First-principles data

[HSE06@PBE] barium mercury oxide (BaHgO2) in R-3m, (11-20) face, 8.4 Å thin film: theoretical electronic band gap = 3.69 eV
[revPBE] tin platinum sulfide (SnPtS4), two-dimensional structure: electron affinity χ = 4.67 eV
[optB88-vdW] Ge3C (11-20) surface in P3m1, 7.3 Å thin film: electron affinity χ = 4.50 eV
[DFT (PBE)] hexagonal tantalum diboride, point defect Hf_Ta, +0.75% (0001) epitaxial strain, dopant fraction 1/8: a = 3.121 Å, c = 3.332 Å, mean distance between the dopant and its 12 nearest neighbours = 2.464 Å, volumetric strain based on volume per atom = 0.567 %
[DFT (PBEsol)] GeSiO4 in C2221, In substituting for Ge, 1 in 4: a = 7.188 Å, lattice parameter b = 7.237 Å, c = 7.109 Å, mean distance between the dopant and its 4 nearest neighbours = 2.022 Å, volumetric strain based on volume per atom = 5.396 %
[DFT (PBE)] HgTe, (110) film, about 12 Å thick, with Se for the outermost Te: theoretical min. direct gap = 0.243 eV
[DFT (PBEsol)] mohite (dicopper tin trisulfide): V/N = 19.6 Å³ per atom [experimental value: volume = 20.11 Å³/atom (diffraction)]
[HSE06@PBE] gallium aluminum oxide (GaAlO3) in R3c, (11-20) face, 9.8 Å thin film: theoretical electronic band gap = 3.97 eV [experimental value: GaAlO3 (alloy, R-3c): band gap = 6.45 eV (film, XPS energy-loss onset)]